DFT results

Crystal	Symmetry	System	experimental value	Theory	Volume [Å³/atom]
Mg4Au3Ga	P4/mmm	-	-	SevenNet-l3i5 (machine-learned potential)	18
MgZn3S2Se2	R3m	-	-	HSEsol	17
Bi3S3Se2	I4/mmm	-	-	rVV10	26
GaBrI2	Cm	-	-	PET-OMAD-S+D3(BJ) (machine-learned potential)	33
Ba3B2Ti3O12	P-62m	-	volume 13.03 Å³/atom (diffraction)	DFT-PBEsol	13
CsAlSeS	Ama2	+1% uniaxial deformation along [001]	-	DFT (LDA)	33
K3SH	Pm-3m	-	-	DFT-PBEsol	25
Mg2Zn3Se5	I-4m2	-	-	DFT-PBEsol	24